{"formula": "PtAu3", "sg": "Pm-3m, cubic", "case": "lattice parameters set to PtPd3 values", "xc": "PBEsol", "calculated energy gap [eV]": 0.0}
{"formula": "MgHg5Se4Te2", "sg": "P3m1, trigonal", "case": "(0001) in-plane biaxial strain of +2%, no out-of-plane cell relaxation", "xc": "PBEsol", "energy relative to the unstrained structure [meV atom⁻¹]": 7.685, "mean biaxial stress (tension positive) [GPa]": 1.947}
{"formula": "Hg4SSe3", "sg": "R3m", "xc": "r2SCAN", "mean atomic volume [A^3/atom]": 29}
{"formula": "omega-Nb", "sg": "P6/mmm", "xc": "HSEsol", "mean atomic volume [A^3/atom]": 18, "experiment": "Nb (Im-3m): volume = 18.07 Å³/atom (diffraction)"}